At the DFT-LDA level, RuNi3Cu4 (space group P-4m2) (remark: doubtful) shows a volume of 10.9 Å³ per atom.

At the GGA-PBEsol level, Ba2MgN2 (space group I4/mmm) shows a formation energy of -0.45 eV per atom.

At the GGA-PBEsol level, CaCu2Zn3O6 (space group P31m) (remark: without LO-TO splitting) shows a highest zone-center phonon frequency of 511 cm⁻¹.

At the GGA-PBEsol level, Mg3Y4Ga (space group P4/mmm) shows a volume of 25.3 Å³ per atom.

According to GGA-PBEsol, BaCu2O2 (space group I41/amd) (+2% uniaxial deformation along [100]) has a mean electron effective mass of 0.34 electron masses.

At the vdW-DF3-opt1 level, HfMo6P4 (space group P-6m2) shows a density of states within about 0.4 eV of the Fermi level of 0.675 states/eV per atom.

According to r2SCAN-L, SrMgSn2Se4 (space group Cmmm) ((100)-plane biaxial strain: +3%) has a reflectance at 589 nm of 49.06 %, a refractive index at 193 nm of 1.544 and an extinction coefficient at 193 nm of 1.737.

At the HSEsol+SOC level, C4H8N12O6 (space group P21/c) shows a computed smallest direct gap of 3.087 eV and a hole mass (harmonic mean over directions) of 2.474 m_e.

According to rev-vdW-DF2, SnTiSSe3 (space group Pm) has a density of states within about 0.2 eV of the Fermi level of 0.263 states/eV per atom.

In the lab, C6H21BN3P (Cc) shows a volume of 8.66 Å³/atom (158 K, diffraction). According to HSE06+D3(BJ), C6H21BN3P (space group Cc) has a volume of 8.1 Å³ per atom.

According to GGA-PBEsol, K2AcBiSe4 (space group P2/m) has a volume of 31.7 Å³ per atom.

According to r2SCAN meta-GGA, YbRuIn2 (space group Cmcm) (lattice fixed to that of YbNiIn2) has a computed band gap of 0.00 eV.